First-principles data

GaAsSe2Te, free-standing 2D crystal, keeping the ScAsSe2Te lattice by HSE06 → calculated band gap E_g 0.76 eV
Pb2Zn2SeSTe2 (P3m1) by rSCAN (remark: doubtful: the cell isn't fully relaxed) → formation enthalpy -0.50 eV/atom
bcc Ta by PBE → bulk modulus K 198 GPa; vs experiment: bulk modulus 200 GPa (300 K)
Ag2YInS4 (I-4, #82) by LDA → lowest zone-centre optic mode frequency (negative when imaginary) 27.70 cm-1
Ta6Mo (C2/m), +3% uniaxial strain along [010] by r2SCAN → calculated band gap E_g 0.00 eV
PtCo3V2Si2 (Pm) by PBEsol → DOS near E_F (about ±0.2 eV) 0.704 states/eV per atom
ordered Ta0.5Nb0.5C (P-6m2, #187) by PBEsol → DOS near E_F (about ±0.2 eV) 0.400 states/eV per atom, avg. Fermi velocity v_F 4.434 10⁵ m/s, polycrystalline shear modulus in the Voigt-Reuss-Hill approximation 153.9 GPa, E_Hill 399.2 GPa, C11 598.0 GPa, C12 191.8 GPa
Sn2CdZnO4 (P4/mmm, #123) by MACE-MPA-0 (machine-learned potential) (remark: without LO-TO splitting) → ω_max(Γ) 227 cm-1
SnBiBr (P3m1, #156) by rVV10 → C13 20.33 GPa, C33 57.85 GPa, C44 4.35 GPa, Hill-averaged Poisson ratio 0.432
Mg2CoF6 (P-31c) by PBE+U → largest local magnetic moment (spin contribution) 2.790 Bohr magnetons
fcc Co, [111] axis strained by +1.5%, remaining dimensions unchanged by PW91 → DOS near E_F (about ±0.2 eV) 1.200 states/eV per atom, avg. Fermi velocity v_F 3.658 10⁵ m/s, near-E_F spin polarization -74.36 %, largest local magnetic moment (spin contribution) 1.725 Bohr magnetons; vs experiment: Co (cubic close-packed (fcc), nanocrystalline, Fm-3m): ordered moment 1.8 μB (film, 21.6 nm, for Co, 300 K, SQUID magnetometry)
MoSeTe, free-standing 2D crystal by PBEsol (remark: doubtful) → conduction band minimum below the vacuum level 4.06 eV
CdHgZn2S4 (P3m1, #156), +3% biaxial strain parallel to (0001) by r2SCAN → cell length a 4.089 Å, unit-cell edge length c 25.87 Å, calculated density 5.071 g cm⁻³, mean NN distance 2.419 Å, minimum first-shell coordination distance d_min of Cd 2.529 Å, largest Cd–ligand distance in the first coordination shell 2.550 Å
ordered In0.4Ga0.6As (R3m, #160) by GFN1-xTB (tight binding) (remark: without LO-TO splitting) → ω_max(Γ) 259 cm-1; vs experiment: In0.4Ga0.6As (alloy, F-43m): highest zone-centre phonon 260 cm⁻¹ (far-infrared reflectivity)
InHfN2F (P-6m2, #187) by PBE → formation enthalpy -0.83 eV/atom
Ni3Cu3Sn2 (Pmm2, #25), -1% biaxial strain parallel to (001) by MACE-MPA-0 (machine-learned potential) → E_strain 1.650 meV atom⁻¹, direction-averaged in-plane stress σ_ip (positive for tension) -1.962 GPa
ordered Sn0.25Si0.25Ge0.5 (P3m1, #156), +1% biaxial strain parallel to (0001) by PET-OMAD-S (machine-learned potential) → mean atomic volume 25.1 A^3/atom
ordered InTe0.5Se0.5 (R3m, #160) by PBE+D3(BJ) → cell length a 4.189 Å, unit-cell edge length c 50.74 Å, calculated density 5.636 g cm⁻³, mean NN distance 2.755 Å
Ga2SeS (P-6m2) by PBE+D3(BJ) → directionally averaged hole effective mass (harmonic mean) 0.304 m_0
Th3Si2 (P4/mbm), -2% biaxial strain in the (100) plane by PBEsol → lowest zone-centre optic mode frequency (negative when imaginary) 65.37 cm-1
BaAl2RuO6 (P21/m) by PBEsol → average distance from the Ru site to its 4 nearest neighbors 1.879 Å
Hg2CrO4 (I4/mmm, #139) by revPBE+U → DOS near E_F (about ±0.2 eV) 0.315 states/eV per atom, near-E_F spin polarization 57.66 %, largest local magnetic moment (spin contribution) 1.891 Bohr magnetons
RuAuGe2 (Pmn21) by PET-OMat-S (machine-learned potential) → lowest zone-centre optic mode frequency (negative when imaginary) 52.55 cm-1
FeCoAs2 (Pmn21, #31), +1.2% biaxial strain parallel to (001) by PBE (remark: doubtful) → DOS near E_F (about ±0.2 eV) 0.366 states/eV per atom